rutile-type ZrO$_2$ / PET-MAD-S 1.6 (machine-learned potential) (remark: without LO-TO splitting) / highest Γ-point phonon frequency: 774 cm-1 [lab value: ZrO2 (monoclinic, P21/c): highest zone-centre phonon = 753 cm⁻¹ (powder, Raman spectroscopy)]
GaTe, two-dimensional (2D) nanosheet, in-plane ε$_{xx}$ = ε$_{yy}$ = +3% / r²SCAN (remark: without LO-TO splitting) / highest Γ-point phonon frequency: 281 cm-1
ordered Cd$_{0.5}$Zn$_{0.5}$In$_2$O$_4$ (space group F$\bar{4}$3m) / PBEsol (remark: without LO-TO splitting) / highest Γ-point phonon frequency: 615 cm-1
TiTaRu$_2$ (space group P4/mmm) / PBE (remark: without LO-TO splitting) / highest Γ-point phonon frequency: 258 cm-1
Y2RhZn (space group P4/mmm), +3% biaxial strain in the (001) plane, other dimensions held / MACE-MPA-0 (machine-learned potential) (remark: without LO-TO splitting) / highest Γ-point phonon frequency: 148 cm-1
rock-salt TiN (space group Fm$\bar{3}$m) / r²SCAN (remark: without LO-TO splitting) / highest Γ-point phonon frequency: 520 cm-1
ordered Ga$_{0.5}$Al$_{0.5}$P (space group P3m1), at 0.5 GPa / PW91 (remark: without LO-TO splitting) / highest Γ-point phonon frequency: 428 cm-1
CdSn$_4$S$_2$Te$_3$ (space group I4mm) / PET-MAD-S 1.6 (machine-learned potential) (remark: without LO-TO splitting) / highest Γ-point phonon frequency: 215 cm-1
InScNP (space group P3m1) / PET-OMAD-S (machine-learned potential) (remark: without LO-TO splitting) / highest Γ-point phonon frequency: 466 cm-1
ordered Hg$_{0.5}$Zn$_{0.5}$S (space group P3m1) / PBEsol (remark: without LO-TO splitting) / highest Γ-point phonon frequency: 333 cm-1
Co$_3$PdSiGe (space group Pm) / SevenNet-0 (machine-learned potential) (remark: without LO-TO splitting) / highest Γ-point phonon frequency: 364 cm-1
Mo6SnAs (space group Pm-3) / PET-OMAD-S (machine-learned potential) (remark: without LO-TO splitting) / highest Γ-point phonon frequency: 259 cm-1
SnGeO4 (space group Cmmm), +1% biaxial strain in the (001) plane / rigid-ion Morse (force field) (remark: without LO-TO splitting) / highest Γ-point phonon frequency: 894 cm-1
ordered Ga$_{0.75}$Al$_{0.25}$As (space group Cm) / MACE-MPA-0 (machine-learned potential) (remark: without LO-TO splitting) / highest Γ-point phonon frequency: 332 cm-1
ordered Sn$_{0.25}$Ge$_{0.75}$ (space group P$\bar{4}$m2) / GFN1-xTB (tight binding) (remark: without LO-TO splitting) / highest Γ-point phonon frequency: 230 cm-1
MoTe2, sheet, +0.5% biaxial strain in its plane / CHGNet 0.3.0 (machine-learned potential) (remark: without LO-TO splitting) / highest Γ-point phonon frequency: 255 cm-1